Q: What does PET-MAD-S 1.6 (machine-learned potential) give for Sn$_2$SrTi$_3$O$_9$ (space group Cmmm) (at 4 GPa)?
A: The volume is 11.8 Å³ per atom.

Task: estimate the PBE result for BaCoFeAs$_2$ (space group I$\bar{4}$m2) (+1% biaxial strain in the (001) plane).
Answer: volume 20.0 Å³ per atom

Task: estimate the PBEsol result for PtPdGeSi (space group Pmc2$_1$).
Answer: volume 15.4 Å³ per atom

Q: What does PET-OMat-S (machine-learned potential) give for ordered Ba$_{0.5}$Ca$_{0.5}$Sb$_2$ (space group Pm) (+1.6% biaxial strain in the (001) plane)?
A: The volume is 33.6 Å³ per atom.

Q: What does PBEsol+D3 give for 2H-SnS2 (space group P-3m1)?
A: The volume is 21.8 Å³ per atom.

Task: estimate the LDA result for alpha-aluminum (at 6 GPa).
Answer: volume 14.9 Å³ per atom
Experimentally, Al (Fm-3m) at ambient pressure has a volume of 16.60 Å³/atom (diffraction).

Q: What does PET-OMat-S (machine-learned potential) give for GaB3SbP3 (space group R3m)?
A: The volume is 15.4 Å³ per atom.

Task: estimate the PBEsol result for Pt$_4$TiSi$_3$ (space group Pm) (-2.4% biaxial strain in the (010) plane).
Answer: volume 15.2 Å³ per atom

Task: estimate the PET-OMat-S (machine-learned potential) result for Zr$_2$Au$_2$In (space group P4/mbm).
Answer: volume 20.9 Å³ per atom

Task: estimate the PBE result for Co$_4$Hf$_4$Si$_7$ (space group I4/mmm) (-3% biaxial strain in the (001) plane).
Answer: volume 13.3 Å³ per atom

Task: estimate the PET-MAD-S 1.6 (machine-learned potential) result for ordered Sn$_{0.25}$Si$_{0.75}$ (space group P3m1) (+2.4% uniaxial strain along [1-100]).
Answer: volume 23.9 Å³ per atom

Task: estimate the PBE result for Au$_2$AgIn (space group P$\bar{6}$m2) (at 0.5 GPa).
Answer: volume 22.1 Å³ per atom